First-principles data

According to PET-OMat-S (machine-learned potential), IrCoAgAl in No. 216 has an enthalpy of formation of 0.0 eV atom⁻¹.
At the DFT (r2SCAN) level, TaNbGa6 in No. 123 shows an electronic density of states near the Fermi level (within about 0.2 eV) of 0.132 states/eV per atom.
According to DFT (PBEsol), Sc3AlN4 in No. 6 has a V/N of 12 Å3/atom.
At the PW91 level, Ti2Zr3O10 in No. 166 (pressurized to 2 GPa) shows a hole conductivity effective mass (directional harmonic mean) of 0.721 m0.
According to DFT (r2SCAN), LaPdFeGe2 in No. 22 (-2.4% (001) biaxial strain, out-of-plane dimension fixed) has a net magnetization of 0.0 μB per atom.
According to GFN1-xTB (tight binding), ZrSe2 in P-3m1 (at 3 GPa) (remark: doubtful: it relaxed to a cell whose proportions differ from the given one's by over 8%) has a stiffness matrix element C44 of 13.25 GPa and an isotropic Poisson ratio (VRH) of 0.336.
At the DFT (PBE) level, ReSSe in No. 187 shows an electronic density of states near the Fermi level (within about 0.2 eV) of 0.869 states/eV per atom.
At the PET-OMAD-S (machine-learned potential) level, InPS4 in No. 82 (+1.5% strain applied along the [001] axis) shows a V/N of 24 Å3/atom. Experiment gives unstrained InPS4 (I-4) a volume of 23.87 Å³/atom (diffraction).